Calculated properties

Ta3Mo8 in C2/m, (110) surface, 8.3 Å film / HSE06 / calculated band gap 0.00 eV
hafnium tin sulfide (Hf₃SnS₈) in P2/m, Nb atom occupying a Hf lattice site (site 1 of 2), 1/6 substitution / PBEsol+DMFT / largest lasting moment of a d shell in the paramagnet 0.258 μB / largest instantaneous moment of a d shell 1.636 μB
Ga2SeSTe in Cc / SG4 / formation energy -0.49 eV/atom
intermetallic Nb₅CrMn₄ in P4/mmm / PET-OMat-S (machine-learned potential) (remark: without LO-TO splitting) / highest zone-center phonon 295 cm-1
intermetallic Hf₄Zr₃Ti in Pmn2₁ / HSE12 / density of states within about 0.4 eV of the Fermi level 0.555 states/eV per atom
Sc5CO5 in C2/m, (100) surface, 14.2 Å film / HSEsol / work function 2.00 eV
LaTlSSe in R3m / PBEsol / electron effective mass 0.94 m_e
TiRhAs in Pnma / optPBE-vdW (remark: doubtful: the average over energy may be far from the value at the Fermi level itself, and can even change the other way) / density of states within about 0.4 eV of the Fermi level 0.484 states/eV per atom
francium palladium telluride (Fr₂Pd₃Te₄) in Fmmm / PET-MAD-S 1.6 (machine-learned potential) / volume 35.8 Å³/atom
gallium aluminum antimonide (Ga₅Al₃Sb₈) in Cm, neutral Sb-site vacancy (site 7 of 8), 48-atom simulation cell / SG4 / calculated gap between filled and empty levels 0.000 eV
strontium yttrium tantalum oxide (Sr₂YTaO₆) in P2₁/c, Hf atom occupying a Ta lattice site, 1/4 substitution / PBEsol / calculated widest gap near the Fermi level 3.928 eV / calculated gap between filled and empty levels 0.000 eV [lab value: undoped Sr2YTaO6 (P21/c): optical gap = 4.7 eV (at room temperature, from the onset of optical absorption)]
BaSi2 in P4332, Ta substituting for Ba, 25% Ta / r2SCAN / lattice constant a 6.466 Å / mean distance from the doped site to its 8 nearest neighbours 2.767 Å / change in volume per atom -12.19 %
MnPtSe4 in P2/m / rev-vdW-DF2 / formation energy -0.38 eV/atom
intermetallic Zr₃PdZn₂(101) in P4/mmm, 12.5 Å thick / PBEsol / surface energy 1.92 J/m2
Ru3PtPd2Si3 in Pm, neutral Ru vacancy (next to 3 Pd, 2 Pt, 3 Ru and 5 Si), 36-atom cell, from the pure elements / HSE06 (remark: doubtful: it includes the strain energy of another functional's geometry) / formation energy 0.68 eV
UAsSb in P4/nmm, neutral Sb antisite on the As site, 24-atom supercell, elemental reference states / SOGGA11 (remark: doubtful: it includes the strain energy of another functional's geometry) / formation energy 1.26 eV
Sr2Rh4AgSn3 in P-4m2, neutral Ar interstitial, 30-atom cell, from the pure elements / r2SCAN+SOC (remark: doubtful: it includes the strain energy of another functional's geometry) / formation energy 4.76 eV
intermetallic Au₂Zn₂In(100) in P4/mbm, 3.9 Å thick / HISS+SOC / work function 4.48 eV
barium niobium oxide (Ba₂Nb₅O₉) in P4/mmm, Ca atom occupying a Ba lattice site, 1/4 substitution / r2SCAN+SOC (remark: doubtful: it includes the strain energy of another functional's geometry) / substitution energy 0.93 eV
sodium lithium telluride (NaLiTe) in Pnma, (010) surface plane, 6.8 Å thick / LDA / ionization potential 4.94 eV
intermetallic Fe₅PtPd₂Ni₂ in P4mm, Co atom occupying a Fe lattice site (next to 4 Fe, 4 Ni and 4 Pd), 20% Co substitution / AM05 / density of states within about 0.4 eV of the Fermi level 0.948 states/eV per atom / spin polarisation near the Fermi level -58.50 % / net spin moment of the cell 15.33 μB / largest spin moment on one atom 2.856 μB
Sc4TeSe5 in C2 / AM05 (remark: doubtful: it includes the strain energy of another functional's geometry) / formation energy -1.62 eV/atom
intermetallic ScPt₄Al₃(112̄0) in R3̄m, 6.4 Å thick / HSE06 (remark: doubtful: it includes the strain energy of another functional's geometry) / surface energy 1.59 J/m2
A15 Nb₃Ge in Pm3̄n, As atom occupying a Nb lattice site, 1/24 substitution / HSE06 / density of states within about 0.4 eV of the Fermi level 0.631 states/eV per atom